Calculated properties

## rhombohedral AlNiCo3Ge3 in R3
r²SCAN results
formation energy from the elements: -0.19 eV atom⁻¹

## Y8Ge5As in I-4
r²SCAN results
formation energy from the elements: -1.09 eV atom⁻¹

## orthorhombic Ga3Zn2Ni7 in Fmmm
r²SCAN results
formation energy from the elements: -0.30 eV atom⁻¹

## C49 TiSi2
r²SCAN results
formation energy from the elements: -0.54 eV atom⁻¹
experiment: TiSi2 (Fddd): formation enthalpy = -160 kJ/mol, or -0.554 eV/atom (mass spectrometry)

## tetragonal LaSbTe in P4/nmm
r2SCAN+rVV10 results
formation energy from the elements: -1.49 eV atom⁻¹

## hexagonal CdS in P6_3mc
r²SCAN results
formation energy from the elements: -0.81 eV atom⁻¹
experiment: CdS (greenockite, P63mc): formation enthalpy = -161.9 kJ/mol (298.15 K)

## C6H5ON2Cl in P21/c
HSE06+D3 results
formation energy from the elements: -0.20 eV atom⁻¹

## orthorhombic ZnHf2N in Cmcm
r²SCAN results
formation energy from the elements: -1.12 eV atom⁻¹